Calculated properties

TiIrGe (P-6m2, #187) | OFR2 | V/N: 14.8 Å³/atom
strontium zirconate (Pnma, #62), -1% biaxial strain in the (001) plane | DFT (PBEsol) | V/N: 13.5 Å³/atom; vs expt.: unstrained SrZrO3 (Pnma): volume 13.79 Å³/atom (diffraction)